DFT results

r2SCAN meta-GGA run on intermetallic Co2Ni (space group I4/mmm, #139) finished: computed bandgap = 0.00 eV
HSE06 hybrid DFT run on BaCa6O(AsO4)4 (space group R-3m, #166) finished: computed bandgap = 4.54 eV
HSE06 hybrid DFT run on C12H24Cl2CuN4O18Sr2 (space group P-1) finished: computed bandgap = 3.66 eV
HSE06 hybrid DFT run on BaCd2(AsO4)2 (space group R-3, #148) finished: computed bandgap = 3.80 eV
HSE06 hybrid DFT run on MnFeTi(PO4)3 (space group R3c, #161) finished: computed bandgap = 3.67 eV
r2SCAN meta-GGA run on intermetallic BaPd2In5 (space group Immm, #71) finished: computed bandgap = 0.00 eV
r2SCAN meta-GGA run on Cs3Nd2HoO6 (space group C2/m) (remark: 4f levels left out) finished: computed bandgap = 3.04 eV
HSE06 hybrid DFT run on Rb3CrNp2S6 (rubidium chromium neptunium sulfide) (space group C2/m, #12) finished: computed bandgap = 1.16 eV
HSE06 hybrid DFT run on MoO3 (molybdenum oxide) (space group Pc, #7) finished: computed bandgap = 3.67 eV; vs observed: MoO3 (orthorhombic layered, Pnma): band gap 3.0 eV
HSE06 hybrid DFT run on cubic RbNiF3 finished: computed bandgap = 6.15 eV
HSE06 hybrid DFT run on CdFe2Br8 (cadmium iron bromide) (space group C2/m, #12) finished: computed bandgap = 2.73 eV
HSE06 hybrid DFT run on Y2BiAs (space group P63/mmc) finished: computed bandgap = 0.00 eV
HSE06 hybrid DFT run on C2H4N6O4 (space group P-1, #2) finished: computed bandgap = 3.86 eV
r2SCAN meta-GGA run on Tl2U3HfO12 (thallium uranium hafnium oxide) (space group R-3m, #166) finished: computed bandgap = 2.08 eV
HSE06 hybrid DFT run on LiBaAlP2 (space group C2/m) finished: computed bandgap = 1.45 eV
r2SCAN meta-GGA run on K3La3ZrO8 (space group R-3m) finished: computed bandgap = 4.05 eV
r²SCAN+U run on Li3Mn2(HP2O7)(P2O7) (space group P1, #1) finished: computed bandgap = 4.37 eV
r2SCAN meta-GGA run on Sc3TiTa3N8 (space group R-3m) finished: computed bandgap = 0.00 eV
HSE06 hybrid DFT run on KTe2O6 (space group C2/m) finished: computed bandgap = 2.47 eV
HSE06 hybrid DFT run on Na2Cr2SiSe6 (space group C2/m, #12) finished: computed bandgap = 1.93 eV
HSE06 hybrid DFT run on Ni3AlO6 (nickel aluminum oxide) (space group P-3m1, #164) finished: computed bandgap = 0.00 eV
HSE06 hybrid DFT run on Tl4Ru2OCl10 (space group I4/mmm) finished: computed bandgap = 1.47 eV
HSE06 hybrid DFT run on SrBiGaO4 (strontium bismuth gallium oxide) (space group Cmcm, #63) finished: computed bandgap = 2.95 eV
HSE06 hybrid DFT run on C15H16AgN3O3S (space group P-1, #2) finished: computed bandgap = 3.70 eV
HSE06 hybrid DFT run on PaRuV2O8 (protactinium ruthenium vanadium oxide) (space group Cmmm, #65) finished: computed bandgap = 1.56 eV
r²SCAN+rVV10 run on Pb3(BO3)2 (space group C2/m) finished: computed bandgap = 3.06 eV
HSE06 hybrid DFT run on Cu9Fe9S16 (space group P-42m) finished: computed bandgap = 0.09 eV
HSE06 hybrid DFT run on PuO2(NO3) (space group Imm2, #44) finished: computed bandgap = 3.39 eV
HSE06 hybrid DFT run on CuZrTe2 (space group P21/m) finished: computed bandgap = 0.00 eV
r2SCAN meta-GGA run on intermetallic Zr2MoFe3 (space group R-3m, #166) finished: computed bandgap = 0.00 eV
r2SCAN meta-GGA run on CaZnNp2O8 (space group Cmmm) finished: computed bandgap = 1.42 eV
HSE06 hybrid DFT run on MgWO4 (magnesium tungsten oxide) (space group Pbcn, #60) finished: computed bandgap = 4.44 eV; vs observed: MgWO4 (P2/c): band gap 4.95 eV (77 K, excitation threshold of thermally stimulated luminescence)